Calculated properties

According to HSE06, Sn3Si2Ge [Imm2, #44] has an a of 4.276 Å, a unit cell dimension b of 12.73 Å, a lattice parameter c of 6.051 Å, a ρ_calc of 4.888 g/cm3, an average nearest-neighbor distance of 2.513 Å and a minimum distance from Si to its nearest neighbors of 2.411 Å.
According to r2SCAN, rutile SnO2 [P42/mnm, #136] (-4.5% axial strain in the [110] direction) has an a of 4.646 Å, a lattice parameter c of 3.273 Å, a ρ_calc of 7.089 g/cm3, an average nearest-neighbor distance of 2.015 Å, a minimum distance from Sn to its nearest neighbors of 1.981 Å and a largest Sn–ligand distance in the first coordination shell of 2.091 Å. Measurements on unstrained SnO2 (P42/mnm) find a = 4.74 Å. Measurements on unstrained SnO2 (tetragonal, P42/mnm) find a density of 7 g/cm³.
According to r2SCAN, Hf3N4 [C2/m, #12] has an a of 10.58 Å, a unit cell dimension b of 3.201 Å, a lattice parameter c of 5.631 Å, a ρ_calc of 10.69 g/cm3, an average nearest-neighbor distance of 2.148 Å and a conventional-cell β of 105.5 degrees. As measured, Hf3N4 (cubic (c-Hf3N4), I-43d) has a density of 13.06 g/cm³.
According to r2SCAN, W2V2CN3 [Pmm2, #25] has an a of 2.760 Å, a unit cell dimension b of 2.835 Å, a lattice parameter c of 9.724 Å, a ρ_calc of 11.43 g/cm3 and an average nearest-neighbor distance of 2.114 Å.
According to r2SCAN, Sn2HfGeO8 [Cmm2, #35] has an a of 6.622 Å, a unit cell dimension b of 6.660 Å, a lattice parameter c of 6.258 Å, a ρ_calc of 7.420 g/cm3 and an average nearest-neighbor distance of 1.970 Å.
At the r2SCAN level, Cs2SeI4 [I4/mmm, #139] (-1.2% (001) biaxial strain) shows an a of 8.356 Å, a lattice parameter c of 10.45 Å, a ρ_calc of 3.881 g/cm3, an average nearest-neighbor distance of 3.150 Å, a minimum distance from Se to its nearest neighbors of 2.832 Å and a largest Se–ligand distance in the first coordination shell of 2.832 Å.
According to r2SCAN, rock-salt HfN (+2.4% axial strain in the [111] direction) has an a of 4.541 Å, a ρ_calc of 13.67 g/cm3, an average nearest-neighbor distance of 2.270 Å, a minimum distance from Hf to its nearest neighbors of 2.270 Å, a largest Hf–ligand distance in the first coordination shell of 2.270 Å and an average transverse strain of -0.705 %. As measured, unstrained HfN (Fm-3m) has a = 4.527 Å (powder X-ray diffraction). As measured, unstrained HfN (cubic, Fm-3m) has a density of 13.84 g/cm³ (theoretical).
At the HSE06 level, Na2InGaSe4 [I-4] (at 0.5 GPa) shows an a of 6.647 Å, a lattice parameter c of 10.24 Å, a ρ_calc of 4.011 g/cm3, an average nearest-neighbor distance of 2.548 Å, a minimum distance from Ga to its nearest neighbors of 2.408 Å and a largest Ga–ligand distance in the first coordination shell of 2.408 Å.
At the r2SCAN level, Cd4STe3 [Pmm2, #25] shows an a of 4.523 Å, a unit cell dimension b of 9.070 Å, a lattice parameter c of 6.340 Å, a ρ_calc of 5.520 g/cm3 and an average nearest-neighbor distance of 2.698 Å.
At the r2SCAN level, SnGe3Si6 [Imm2, #44] shows an a of 3.966 Å, a unit cell dimension b of 3.966 Å, a lattice parameter c of 28.14 Å, a ρ_calc of 3.790 g/cm3, an average nearest-neighbor distance of 2.410 Å and a minimum distance from Ge to its nearest neighbors of 2.403 Å.
At the r2SCAN level, ZnRbP [P4/nmm, #129] shows an a of 4.232 Å, a lattice parameter c of 8.132 Å, a ρ_calc of 4.147 g/cm3 and an average nearest-neighbor distance of 2.787 Å.
According to r2SCAN, K2RbCsI4 [P2/m, #10] (pressurized to 1 GPa) has an a of 8.753 Å, a unit cell dimension b of 5.040 Å, a lattice parameter c of 8.838 Å, a ρ_calc of 3.626 g/cm3, an average nearest-neighbor distance of 3.519 Å and a minimum distance from Cs to its nearest neighbors of 3.716 Å.
According to r2SCAN, B3N2As [I-4m2, #119] (pressurized to 7.5 GPa) has an a of 2.818 Å, a lattice parameter c of 12.04 Å, a ρ_calc of 4.700 g/cm3, an average nearest-neighbor distance of 1.690 Å, a minimum distance from B to its nearest neighbors of 1.641 Å and a largest B–ligand distance in the first coordination shell of 1.642 Å.
According to HSE06, VNa2KO4 [I-42m, #121] (pressurized to 2.5 GPa) has an a of 5.685 Å, a lattice parameter c of 7.135 Å, a ρ_calc of 2.881 g/cm3, an average nearest-neighbor distance of 1.975 Å, a minimum distance from Na to its nearest neighbors of 2.255 Å and a largest Na–ligand distance in the first coordination shell of 2.255 Å.
At the HSE06 level, cubic TaKO3 shows an a of 3.988 Å, a ρ_calc of 7.018 g/cm3, an average nearest-neighbor distance of 2.159 Å and an average distance between K and its 12 nearest neighbours of 2.820 Å. In experiments on TaKO3 (Pm-3m), a = 3.989 Å (perovskite, cubic, 298 K) and the density is 7.022 g/cm³ (cubic perovskite, calculated from crystal structure).
At the HSE06 level, GaNaAs [C2/m, #12] shows an a of 9.765 Å, a unit cell dimension b of 4.010 Å, a lattice parameter c of 7.281 Å, a ρ_calc of 3.962 g/cm3, an average nearest-neighbor distance of 2.661 Å and a conventional-cell β of 99.68 degrees.
According to r2SCAN, NbCo3Si4 [R3] has an a of 6.407 Å, a lattice parameter c of 8.231 Å, a ρ_calc of 6.504 g/cm3 and an average nearest-neighbor distance of 2.317 Å.
At the HSE06+D3 level, CdSr2I6 [P-31m, #162] (pressurized to 4.5 GPa) shows an a of 7.514 Å, a lattice parameter c of 6.546 Å, a ρ_calc of 5.442 g/cm3, an average nearest-neighbor distance of 3.013 Å, a minimum distance from Cd to its nearest neighbors of 2.974 Å and a largest Cd–ligand distance in the first coordination shell of 2.974 Å.
At the PBEsol level, AlGaIn3As5 [Cm, #8] shows an a of 21.71 Å, a unit cell dimension b of 4.181 Å, a lattice parameter c of 5.919 Å, a ρ_calc of 5.240 g/cm3, an average nearest-neighbor distance of 2.509 Å and a conventional-cell β of 105.8 degrees.
At the r2SCAN level, YCa2S3 [P-3m1, #164] shows an a of 3.961 Å, a lattice parameter c of 9.813 Å, a ρ_calc of 3.303 g/cm3 and an average nearest-neighbor distance of 2.801 Å.
According to r2SCAN, Hf2Nb2N3 [I4/mmm] has an a of 4.476 Å, a lattice parameter c of 8.766 Å, a ρ_calc of 11.06 g/cm3 and an average nearest-neighbor distance of 2.178 Å.
According to r2SCAN, TlBiS2 [R3m] has an a of 4.081 Å, a lattice parameter c of 22.96 Å, a ρ_calc of 7.182 g/cm3 and an average nearest-neighbor distance of 2.900 Å.
According to r2SCAN, SnHgSe [Cmme, #67] (pressurized to 6 GPa) has an a of 5.735 Å, a unit cell dimension b of 5.878 Å, a lattice parameter c of 8.542 Å, a ρ_calc of 9.188 g/cm3, an average nearest-neighbor distance of 2.790 Å and a minimum distance from Hg to its nearest neighbors of 2.867 Å.
According to r2SCAN, InGaBAlP4 [Pm] has an a of 6.560 Å, a unit cell dimension b of 3.767 Å, a lattice parameter c of 6.649 Å, a ρ_calc of 3.724 g/cm3, an average nearest-neighbor distance of 2.205 Å and a conventional-cell β of 110.0 degrees.
According to r2SCAN, HfSr2S4 [Pbam, #55] has an a of 7.339 Å, a unit cell dimension b of 11.94 Å, a lattice parameter c of 3.992 Å, a ρ_calc of 4.575 g/cm3, an average nearest-neighbor distance of 2.660 Å and a minimum distance from S to its nearest neighbors of 2.505 Å.
At the r2SCAN level, Ba3SiS4O [R3m, #160] shows an a of 9.287 Å, a lattice parameter c of 10.14 Å, a ρ_calc of 3.842 g/cm3, an average nearest-neighbor distance of 2.342 Å and an avg. NN distance (S) of 2.389 Å.
According to HSE06, Ta2BaK2O7 [I4/mmm, #139] (pressurized to 16 GPa) has an a of 3.903 Å, a lattice parameter c of 20.79 Å, a ρ_calc of 7.229 g/cm3, an average nearest-neighbor distance of 2.071 Å, a minimum distance from O to its nearest neighbors of 1.817 Å and a largest O–ligand distance in the first coordination shell of 2.119 Å.
According to r2SCAN, Mg2Ni3Si [R-3m] has an a of 4.947 Å, a lattice parameter c of 10.96 Å, a ρ_calc of 5.422 g/cm3 and an average nearest-neighbor distance of 2.442 Å. Experiment gives it a = 5.004, c = 11.089 Å.
According to PBEsol, Pd2PtZr [Cmcm, #63] has an a of 5.604 Å, a unit cell dimension b of 9.756 Å, a lattice parameter c of 4.613 Å, a ρ_calc of 13.15 g/cm3 and an average nearest-neighbor distance of 2.776 Å.
According to r2SCAN, Ni4Pd [I4/m, #87] has an a of 5.673 Å, a lattice parameter c of 3.573 Å, a ρ_calc of 9.854 g/cm3, an average nearest-neighbor distance of 2.464 Å and an average distance between Pd and its 12 nearest neighbours of 2.550 Å.
At the HSE06 level, SiGe [C2/c, #15] shows an a of 7.853 Å, a unit cell dimension b of 7.854 Å, a lattice parameter c of 6.798 Å, a ρ_calc of 3.906 g/cm3, an average nearest-neighbor distance of 2.381 Å and a conventional-cell β of 125.2 degrees.
At the r2SCAN level, RbHO [Cmc21, #36] shows an a of 4.119 Å, a unit cell dimension b of 10.83 Å, a lattice parameter c of 4.220 Å, a ρ_calc of 3.615 g/cm3 and an average nearest-neighbor distance of 1.585 Å. As measured, it has a = 4.111, b = 10.991, c = 4.197 Å (15 K, neutron powder diffraction, on the paper's own axes). As measured, RbHO (P21/m) has a density of 3.2 g/cm³ (298 K).